Simulation summary

r2SCAN predicts that CsGaTe$_2$ (C2/c) has a mean atomic volume of 40.2 A^3/atom. Measurements on CsGaTe2 (C2/c) find a volume of 38.40 Å³/atom (diffraction).
r2SCAN gives Co5Pt4 (I4/mmm) a mean atomic volume of 13.0 A^3/atom.
r2SCAN predicts that ZrGa$_2$Al (P$\bar{3}$m1) has a mean atomic volume of 17.0 A^3/atom.
r2SCAN gives ZnMnN$_2$ (P3m1) a mean atomic volume of 9.9 A^3/atom.